Simulation summary

When the (010) surface plane of lanthanum yttrium indium telluride La2YIn3Te6 [C2/m, monoclinic] (slab thickness = 13.3 Å) is calculated with BEEF-vdW (remark: doubtful: it includes the strain energy of another functional's geometry), the surface energy is 0.48 J m⁻².

We ran OFR2 on BrS11Ta6 [P31m, trigonal] (middle one of the dopant pairs) and found that its electronic DOS in a window of about ±0.4 eV centered on the Fermi energy is 0.532 states/eV per atom.

We ran hybrid DFT (HSE06) on a Ga atom occupying an In lattice site in intermetallic BaCu2In [R-3m, rhombohedral] (1-in-8 replacement) and found that its electronic DOS in a window of about ±0.4 eV centered on the Fermi energy is 0.437 states/eV per atom.

We ran PET-MAD-S 1.6 (machine-learned potential) on the tantalum carbide TaC [P-62m, hexagonal] and found that its average volume per atom is 12.2 Å3/atom. When TaC (Fm-3m) is measured, the volume is 11.04 Å³/atom (diffraction).

When a neutral H interstitial in AsB2Nb5 [Fmmm, orthorhombic] (32 atoms per supercell, pure elements as reference) is calculated with DFT (PBEsol), the formation energy is -0.72 eV.

When a (101)-oriented intermetallic HfTi2Al4 surface [I4/mmm, tetragonal] (slab thickness = 12.4 Å) is calculated with hybrid DFT (HSE06) (remark: doubtful: it includes the strain energy of another functional's geometry), the surface energy is 1.87 J m⁻².

When an Al atom occupying an As lattice site in platinum zinc arsenide Pt5ZnAs [P4/mmm, tetragonal] (1-in-4 replacement) is calculated with hybrid DFT (HSE06), the energy of substitution is -0.58 eV.

We ran hybrid DFT (HSE06) on a Li atom occupying a Zn lattice site (site 3 of 6) in Mg2S5Se3Zn6 [P3m1, trigonal] (1-in-18 replacement) and found that its computed largest gap near EF is 2.633 eV and its computed energy of the lowest unoccupied state relative to the highest occupied state is 0.000 eV.